Simulation summary

rhombohedral Ba1 Pt3 (R-3m, no. 166) by r2SCAN -> volume 24.6 A^3/atom
monoclinic Ba1 O7 Pb1 V2 (P2_1/c, no. 14) by r2SCAN+rVV10 -> volume 15.3 A^3/atom
trigonal O8 Pb1 Re2 (P-3m1, no. 164) by optB86b-vdW -> volume 17.1 A^3/atom [observed: O8 Pb1 Re2 (P31m): volume = 15.33 Å³/atom (diffraction)]
orthorhombic Ge1 Ir2 Sn1 (Pmmn, no. 59) by r2SCAN -> volume 17.6 A^3/atom
tetragonal K1 O9 Sr2 Ta3 (P4/mmm, no. 123) by r2SCAN -> volume 13.0 A^3/atom
hexagonal Pb1 Pt2 Sc1 (P6_3/mmc, no. 194) by r2SCAN -> volume 19.5 A^3/atom
orthorhombic Cu1 N3 Si2 (Cmc2_1, no. 36) by r2SCAN -> volume 9.9 A^3/atom
monoclinic As1 Sc3 Se2 (C2/c, no. 15) by r2SCAN -> volume 20.4 A^3/atom
TmY7Ac8O24 (P-1) by r2SCAN -> volume 15.9 A^3/atom
triclinic Ca2 Cu1 O6 W1 (P-1, no. 2) by r2SCANh -> volume 11.6 A^3/atom
Cu3ZnS4 (P-43m) by r2SCAN -> volume 17.8 A^3/atom
MgHg2Se3 (Cmc21) by r2SCAN+rVV10 -> volume 27.9 A^3/atom